{"formula": "ideal β-cristobalite germanium dioxide", "xc": "GGA-PBE", "static dielectric constant": 6.1, "observed": "GeO2 (phase not stated): static permittivity = 7.44 (in the basal plane, 298 K, infrared)"}
{"formula": "Cd4Si3GeN8", "sg": "P1", "xc": "GGA-PBEsol", "electron effective mass [electron masses]": 0.26}
{"formula": "matlockite-type BaFCl", "sg": "P4/nmm", "xc": "r²SCAN", "volume [Å³ per atom]": 23.3, "observed": "volume = 23.56 Å³/atom (diffraction)"}
{"formula": "HfCoSi2", "sg": "Pmmm", "case": "on the lattice of HfTiSi2", "xc": "GGA-PBEsol", "density of states within about 0.2 eV of the Fermi level [states/eV per atom]": 0.701, "mean Fermi velocity [10⁵ m/s]": 3.744, "largest spin moment on one atom [μB]": 0.000}
{"formula": "HfZr2N3", "sg": "P-3m1", "case": "+1.5% axial strain in the [0001] direction", "xc": "GGA-PBE", "lattice constant a [Å]": 3.219, "lattice constant c [Å]": 8.060, "density [g/cm³]": 9.250, "mean distance to the nearest neighbour [Å]": 2.275, "shortest distance from Zr to its first shell of neighbours [Å]": 2.291, "longest distance from Zr to its first shell of neighbours [Å]": 2.330}
{"formula": "rock-salt strontium sulfide", "sg": "Fm-3m", "case": "ε = +3% along [001], all other strain components zero", "xc": "PBEsol+D3(BJ)", "lowest optical phonon at the zone centre (negative if imaginary) [cm⁻¹]": 155.5}
{"formula": "HfZrCN", "sg": "P3m1", "case": "+2.4% axial strain in the [1-100] direction", "xc": "GGA-PBEsol", "density of states within about 0.2 eV of the Fermi level [states/eV per atom]": 0.333, "mean Fermi velocity [10⁵ m/s]": 4.913, "energy relative to the unstrained cell [meV/atom]": 8.826, "uniaxial stress, positive in tension [GPa]": 9.754}
{"formula": "KLiTaNbO6", "sg": "R3", "xc": "SCAN", "remark": "doubtful", "hole mass (harmonic mean over directions) [m_e]": 1.962}
{"formula": "HfN", "sg": "P63/mmc", "case": "+1% biaxial strain in the (0001) plane, other dimensions held", "xc": "r²SCAN", "remark": "doubtful", "mean Fermi velocity [10⁵ m/s]": 5.010}
{"formula": "α-MnTe", "sg": "P63/mmc", "xc": "revPBE", "largest spin moment on one atom [μB]": 4.076, "observed": "ordered moment = 4.8 μB (hexagonal NiAs type, for Mn, neutron diffraction)"}
{"formula": "SnHfSiO6", "sg": "P222_1", "case": "P2221 configuration, 0% heteroatomic pairs", "xc": "RPBE", "remark": "doubtful: it includes the strain energy of another functional's geometry", "energy relative to the P2 order [meV/atom]": 7.910}
{"formula": "SnSi5", "sg": "P3m1", "case": "strained +2.4% in shear between [0001] and [11-20]", "xc": "r²SCAN", "remark": "without LO-TO splitting", "highest zone-center phonon [cm⁻¹]": 494}